First-principles data

With AM05, we obtain for rock salt titanium(IV) carbide (at 7.5 GPa) a D(E) averaged from about 0.2 eV below to about 0.2 eV above E_F of 0.148 states/eV per atom, a polarization-averaged intraband plasma energy of 3.606 eV and a bulk resistivity × MFP, directional mean of 23.46 10⁻¹⁶ Ω m².

Calculations on tetragonal ordered Hf₀.₅Zr₀.₂₅Ti₀.₂₅O₂ (P4̄2m, tetragonal) (-2.4% biaxial strain in the (001) plane) with HSEsol yield a calculated smallest valence-to-conduction band gap at the same k-point of 5.135 eV.

With PBE, we obtain for IrPtSi4 (P4/mmm) (+1.5% shear strain between [100] and [001]) a calculated electronic band gap of 0.0 eV.

With GFN1-xTB (tight binding), we obtain for monoclinic Sn₃Ge₈Si₃ (Cm, monoclinic) (+1.5% uniaxial strain along [001]) a volume per atom of 25 A^3/atom.

With r²SCAN, we obtain for hexagonal ScTlS₂ (P6₃/mmc, hexagonal) (+1% biaxial strain in the (10-10) plane) a cell parameter along the c axis of 15.11 Å, a density of 5.532 g/cm³, an average nearest-neighbour interatomic distance of 2.752 Å, a shortest Tl–X distance (X in the first shell) of 3.210 Å, a longest Tl–X distance (X = first-shell neighbor) of 3.222 Å and an ε_zz (z normal to the (101̄0) plane) of -0.622 %. In experiments on unstrained ScTlS2 (P63/mmc), a = 3.761, c = 14.942 Å (powder).

Calculations on hexagonal NaLiS (P6₃/mmc, hexagonal) with PBE yield a calculated electronic band gap of 3.1 eV.

Calculations on hexagonal AlNbC₂ (P6₃mc, hexagonal) (on the lattice of GaNbC2) with WC yield a calculated smallest valence-to-conduction band gap at the same k-point of 1.100 eV.

With PBEsol, we obtain for monoclinic TiIrCo₂Si₄ (Pm, monoclinic) a shortest Ti–X distance (X in the first shell) of 2.505 Å and a longest Ti–X distance (X = first-shell neighbor) of 2.792 Å.

With LDA, we obtain for h-boron nitride (P6₃/mmc, hexagonal) a conduction-band effective mass of 0.51 m_0.

Calculations on a 2D slab of ordered HfPtSe₁.₅S₂.₅ (+1.5% biaxial strain in its plane) with HSE06@PBE yield an electron affinity of 4.5 eV.

With mBJ, we obtain for monoclinic ordered SnGe₀.₅Si₁.₅N₄ (Pm, monoclinic) (+1.2% uniaxial strain along [001]) a calculated smallest valence-to-conduction band gap at the same k-point of 2.856 eV.

Calculations on lanthanum dititanate pyrochlore (+2% biaxial strain in the (001) plane) with r²SCAN yield a volume per atom of 13 A^3/atom. Experimentally, unstrained La2Ti2O7 (P21) has a volume of 12.65 Å³/atom (diffraction).

With r²SCAN, we obtain for rhombohedral MoSi₇C₈ (R3m, rhombohedral) (+1% uniaxial strain along [0001]) a cell length a of 3.084 Å, a cell parameter along the c axis of 62.55 Å, a density of 3.758 g/cm³, an average nearest-neighbour interatomic distance of 1.897 Å, a shortest Mo–X distance (X in the first shell) of 2.014 Å and a longest Mo–X distance (X = first-shell neighbor) of 2.130 Å.

With PBE, we obtain for tetragonal NaGa₄ (I4/mmm, tetragonal) (-2.4% biaxial strain in the (001) plane) a D(E) averaged from about 0.2 eV below to about 0.2 eV above E_F of 0.208 states/eV per atom and a mean in-plane stress σ_∥ (positive = tensile) of -2.053 GPa.

With PBEsol, we obtain for monoclinic hafnium(IV) oxide (-1% biaxial strain in the (010) plane) a volume per atom of 11 A^3/atom. In experiments on unstrained HfO2 (P21/c), the volume is 11.53 Å³/atom (diffraction).

Calculations on trigonal Mg₂PBr (P3m1, trigonal) with PBE yield a bulk elastic modulus of 47 GPa.

Calculations on B1 barium monoselenide with r²SCAN yield a calculated smallest valence-to-conduction band gap at the same k-point of 2.594 eV. Measurements on BaSe (Fm-3m) find a smallest direct gap of 3.66 eV (NaCl type, single crystal, 2 K, direct gap at X point).

With PBEsol, we obtain for tetragonal ordered NaMnP₀.₅As₀.₅ (P4mm, tetragonal) (spins alternating (110) planes) a D(E) averaged from about 0.4 eV below to about 0.4 eV above E_F of 0.799 states/eV per atom, a largest local magnetic moment (spin contribution) of 2.322 μ_B and a ΔE vs. FM start of 107.2 meV per Mn atom.

Calculations on orthorhombic ZnSi₂O₅ (Cmcm, orthorhombic) with PBEsol (remark: doubtful) yield a harmonic mean of the directional hole effective masses of 3.241 m_0.

Calculations on tetragonal ruthenia (I4₁/amd, tetragonal) with r²SCAN yield a D(E) averaged from about 0.2 eV below to about 0.2 eV above E_F of 0.590 states/eV per atom and a ΔE (vs. Pa3̄ phase) of 161.3 meV atom⁻¹.

With r²SCAN, we obtain for orthorhombic SrPd (Cmcm, orthorhombic) a volume per atom of 27 A^3/atom.

Calculations on InTe (Pm-3m) with PET-MAD-S 1.6 (machine-learned potential) yield a volume per atom of 28 A^3/atom. As measured, InTe (Fm-3m) has a volume of 29.22 Å³/atom (diffraction).

With PBE, we obtain for α-Si3N4 (P31c) (+2.4% biaxial strain in the (11-20) plane, other dimensions held) an average nearest-neighbour interatomic distance of 1.764 Å, a shortest Si–X distance (X in the first shell) of 1.755 Å and a longest Si–X distance (X = first-shell neighbor) of 1.793 Å.

Calculations on IrO2 (P42/mnm) with PBEsol yield a D(E) averaged from about 0.2 eV below to about 0.2 eV above E_F of 0.507 states/eV per atom.